DFT results

Q: What does r²SCAN give for MoCrO₆ (P4/mmm, #123) (at 5 GPa)?
A: The volume is 12.4 Å³ per atom.

Task: estimate the SevenNet-l3i5 (machine-learned potential) result for SnCa₄GeSe₆ (C2/m, #12).
Answer: volume 26.5 Å³ per atom

Q: What does PET-MAD-S 1.6 (machine-learned potential) give for rutile WO₂ (P4₂/mnm, #136) (at 4.5 GPa)?
A: The volume is 10.8 Å³ per atom.
Measurements on WO2 (P21/c) at ambient pressure find a volume of 11.09 Å³/atom (diffraction).

Task: estimate the MACE-MPA-0 (machine-learned potential) result for Ni₂PdHf₃ (P4/mmm, #123).
Answer: volume 16.9 Å³ per atom